In the lab, unstrained LiPt7 (Fm-3m) shows a volume of 14.41 Å³/atom (diffraction). At the PET-OMat-S (machine-learned potential) level, LiPt7 (space group Fm-3m) (-0.8% uniaxial strain along [110]) shows a volume of 15 Å³/atom. At the PBE+D3(BJ) level, SbTaSe4 (space group P-6m2) (-3% biaxial (0001) strain at constant perpendicular cell length) shows a density of states N(E) averaged over approximately E_F ± 0.2 eV of 0.637 states/eV per atom, a strain energy of 22.83 meV per atom and a direction-averaged in-plane stress σ_ip (positive for tension) of -5.385 GPa. According to DFT-PBE, tantalum tungsten carbide (Ta5WC6) (space group Cmmm) has a length of lattice vector a of 4.456 Å, a unit-cell parameter b of 13.39 Å, a unit cell dimension c of 4.457 Å, a density of 14.49 g cm⁻³, a mean nearest-neighbour distance of 2.223 Å and a shortest W–neighbor distance in the first coordination shell of 2.228 Å. According to DFT (LDA), Pb4SSe2Te (space group Cm) (remark: doubtful: it includes the strain energy of another functional's geometry) has a formation energy from the elements of -0.5 eV/atom. At the EAM (force field) level, MoSi2-type Au2Al (space group I4/mmm) (under uniaxial strain of -3% in the [001] direction) shows a volume of 17 Å³/atom. At the DFT-PBE level, Pb2HfTiO6 (space group I4/m) shows a volume of 13 Å³/atom. At the PBE+D3(BJ) level, TaWSSe3 (space group P3m1) (+2.25% biaxial strain parallel to (0001)) shows a calculated band-gap energy of 0.0 eV. According to B3LYP, WTeMo2O12 (space group P4) (-0.75% biaxial strain parallel to (100)) has a calculated minimum direct band gap of 2.250 eV. At the HSEsol level, Ti3SiO8 (space group C2/m) (+1% biaxial strain parallel to (001)) shows a calculated minimum direct band gap of 2.860 eV. At the RPBE level, face-centered cubic Ni (without spin polarization) (remark: doubtful) shows a density of states N(E) averaged over approximately E_F ± 0.4 eV of 2.221 states/eV per atom. According to PET-OMat-S (machine-learned potential), cadmium mercury zinc selenide (CdHgZnSe3) (space group Imm2) has a Voigt–Reuss–Hill shear modulus of 18.16 GPa and a Young's modulus (Voigt–Reuss–Hill average) of 48.24 GPa. At the rev-vdW-DF2 level, zinc blende SiGe shows a bulk modulus B_0 of 73 GPa. At the DFT (LDA) level, Fe2Co5 intermetallic (space group I4/mmm) (-0.5% biaxial strain parallel to (001)) (remark: doubtful) shows a volume of 10 Å³/atom. According to DFT-r2SCAN, IrNi intermetallic (space group P4/mmm) (same cell size and shape as CoNi) has a Voigt–Reuss–Hill shear modulus of 233.0 GPa, a Young's modulus (Voigt–Reuss–Hill average) of 621.2 GPa, an elastic constant C11 of 1138 GPa, an elastic constant C12 of 412.7 GPa, an elastic constant C13 of 474.9 GPa and an elastic constant C33 of 705.6 GPa. At the DFT-PBE level, tetragonal ZrOS (space group P4/nmm) (+2% biaxial (001) strain at constant perpendicular cell length) shows a strain energy of 12.56 meV per atom and a direction-averaged in-plane stress σ_ip (positive for tension) of 7.182 GPa. According to DFT-r2SCAN, hafnium tantalum titanium oxide (HfTaTi2O8) (space group Pmmm) (+1% biaxial strain parallel to (001)) (remark: doubtful: the run may have ended in a false, metastable or unconverged electronic or spin state) has a net magnetization of 0.1 Bohr magnetons per atom. According to LAK, Cd2Bi (space group P6/mmm) has an average band velocity magnitude at E_F of 9.508 10⁵ m/s. According to rev-vdW-DF2, OsRh3B8 (space group Amm2) (remark: doubtful: it includes the strain energy of another functional's geometry) has a formation energy from the elements of -0.1 eV/atom. At the DFT-PBE level, TaNbCo4 intermetallic (space group P-3m1) shows a calculated band-gap energy of 0.0 eV. At the rev-vdW-DF2 level, strontium titanium tin oxide (Sr2TiSnO6) (space group P4/m) (-2.25% biaxial strain parallel to (110)) shows an electron band mass of 0.45 mₑ. At the DFT-PBEsol level, tantalum tungsten nitride (TaWN2) (space group Pmm2) (Pmm2 ordering, 33% unlike pairs) shows a density of states N(E) averaged over approximately E_F ± 0.4 eV of 0.376 states/eV per atom. According to PBEsol+SOC, Sn5Ge2Si3 (space group R3m) (under uniaxial strain of -1.5% in the [0001] direction) (remark: doubtful) has a density of states N(E) averaged over approximately E_F ± 0.2 eV of 0.108 states/eV per atom. At the PET-OMat-S (machine-learned potential) level, MnFePtNi (space group Pmmm) (+3% uniaxial strain along [100]) shows a strain energy of 3.436 meV per atom and a uniaxial tensile stress (negative in compression) of 2.763 GPa. According to DFT-PBEsol, GeSiN2O (space group Cc) (remark: doubtful) has a direction-averaged hole mass m_h (harmonic mean) of 5.399 mₑ. At the DFT-PBE level, magnesium mercury zinc selenide (MgHg2Zn3Se6) (space group P31m) (remark: doubtful: it includes the strain energy of another functional's geometry) shows a formation energy from the elements of -0.6 eV/atom. When CuAlS2 (I-42d) is measured, the melting point is 1575 K. According to DFT-PBEsol, chalcopyrite CuAlS2 has a m.p. of 1302 K. According to MS2, In3PAsSb (space group Cm) has a formation energy from the elements of -0.2 eV/atom. According to DFT-PBE, InGaPSb (space group P3m1) has a density of states N(E) averaged over approximately E_F ± 0.2 eV of 0.151 states/eV per atom and an average band velocity magnitude at E_F of 3.221 10⁵ m/s. In the lab, SnS1.25Se0.75 (alloy, P-3m1) shows an optical gap of 1.71 eV (300 K, piezoreflectance). According to PBEsol0, Sn4S5Se3 (space group Cm) (Cm ordering, 46% unlike pairs) has a calculated minimum direct band gap of 2.219 eV. At the rigid-ion Morse (force field) level, Sr3ZrTi2O9 (space group P-3m1) (-1.5% biaxial strain in the (11-20) plane) shows a strain energy of 6.110 meV per atom and a direction-averaged in-plane stress σ_ip (positive for tension) of -5.210 GPa. At the PW91 level, cubic perovskite BaNbO3 (space group Pm-3m) shows a calculated band-gap energy of 0.0 eV. At the DFT-PBEsol level, Ge2SiN4 (space group P21/m) (+2% uniaxial strain along [100]) shows a length of lattice vector a of 8.072 Å, a unit-cell parameter b of 3.027 Å, a unit cell dimension c of 7.928 Å, a density of 4.552 g cm⁻³, a mean nearest-neighbour distance of 1.787 Å and a shortest Si–neighbor distance in the first coordination shell of 1.736 Å.